Calculated properties

CaCl2, sheet, two layers, parallel, Cl over a deeper Cl | optB88-vdW | binding energy per unit area between the two layers 0.245 J/m2
Ag-Ni-Sn compound AgNi₂Sn (Pmm2, orthorhombic) | DFT (PBE) | formation energy per atom 0.11 eV/atom
A-type Y2O3 (P-3m1) | DFT (r2SCAN) | mean atomic volume 13.5 Å³ per atom; vs experiment: Y2O3 (Ia-3): volume 14.90 Å³/atom (295 K, diffraction)
dihafnium nitride (P4₂/mnm, tetragonal) | DFT (PBE) | density 13.20 g/cm³ | mean NN distance 2.234 Å | cell parameter a 5.351 Å | c-axis lattice parameter 3.260 Å | average bond length from Hf to its 3 closest atoms 2.244 Å
stannic sulfide, two-dimensional structure, two layers, turned 180°, S over S | MS2 | electron affinity (EA) 5.17 eV
TaNbCS (Imm2, orthorhombic) | PBE+rVV10L | N(E) within ~0.4 eV of EF 0.200 states/eV per atom
SnBiSbTe4, sheet, two layers, turned 180°, Te over a deeper Te | HSEsol | theoretical VBM–CBM gap 0.70 eV
InGaSeTe, two-dimensional structure, two layers, parallel, Se over Te | PBE+D3(BJ) (remark: doubtful) | ionization potential (IP) 4.90 eV
aluminum gallium phosphide (AlGaP₂) (P-4m2, tetragonal), 4 + 4 superlattice | DFT (PBEsol) | density 3.248 g/cm³ | mean NN distance 2.361 Å | cell parameter a 3.859 Å | c-axis lattice parameter 21.79 Å | average bond length from Al to its 4 closest atoms 2.366 Å | average bond length from Ga to its 4 closest atoms 2.358 Å
cadmium zinc sulfide (CdZnS₂) (P-4m2, tetragonal) | revPBE | harmonic mean of the directional hole effective masses 0.343 m0
LuTlPI, two-dimensional structure, two layers, turned 180°, Tl over Lu | vdW-DF-cx (remark: doubtful) | ionization potential (IP) 5.33 eV
ZnPbHg₂S₂Te₂ (P3m1, trigonal), 3 + 3 superlattice | DFT (r2SCAN) | mean atomic volume 30.7 Å³ per atom
calcium dibromide (Fm-3m, cubic) | DFT (r2SCAN) | density 3.657 g/cm³ | mean NN distance 3.089 Å | cell parameter a 7.134 Å | average bond length from Br to its 4 closest atoms 3.089 Å; vs experiment: CaBr2 (rhombic, Pnnm): density 3.38 g/cm³
Heusler Co₂FeGe (Fm-3m, cubic) | DFT (r2SCAN) | total magnetic moment per atom 1.50 μB per atom; vs experiment: saturation moment per atom 1.425 μB (full-Heusler)
SnSiC₂ (P6₃mc, hexagonal) | DFT (PBE) | mean atomic volume 13.4 Å³ per atom
tantalum tin antimonide (Ta₆SnSb) (Pm-3, cubic), 1 + 1 superlattice | PW91 (remark: doubtful) | N(E) within ~0.4 eV of EF 0.678 states/eV per atom